Calculated properties

PBEsol gives InY10Zn in I4/mmm, #139 a longitudinal sound speed in the polycrystalline material of 3.904 km/s, a polycrystalline transverse sound velocity of 2.190 km/s and a Θ_D (elastic) of 236.9 K. r2SCAN gives H6PdSr in R-3m, #166 (remark: without LO-TO splitting) a maximum zone-center phonon frequency (no LO-TO splitting) of 2036 cm⁻¹. PET-OMat-S (machine-learned potential) gives In2MgN4Sn in I-42m, #121 (remark: without LO-TO splitting) a maximum zone-center phonon frequency (no LO-TO splitting) of 591 cm⁻¹. SOGGA predicts that CsH5Na4 in C2/m, #12 (remark: doubtful: it includes the strain energy of another functional's geometry) has a formation enthalpy of -0.13 eV atom⁻¹. PBEsol predicts that AgOS3VZn in P1, #1 has an electron effective mass of 0.73 m₀. Experimentally, unstrained CuGaSe2 (I-42d) has a volume of 21.76 Å³/atom (293 K, diffraction). PBEsol predicts that chalcopyrite CGSe (+1% (100) biaxial strain) has an atomic volume of 21.6 Å³/atom. HSE06 predicts that InAl2P2As in I-4m2 (-1.5% biaxial strain in the (110) plane) has a calculated minimum direct band gap of 2.399 eV, an energy relative to the unstrained structure of 3.932 meV/atom and an average in-plane stress (tensile positive) of -1.851 GPa. r2SCAN gives GeRuZr2 in P21/m, #11 (in the unit cell of Zr2CoGe) a minimum optical phonon frequency ω_min at the Γ point (imaginary modes negative) of 93.52 cm⁻¹.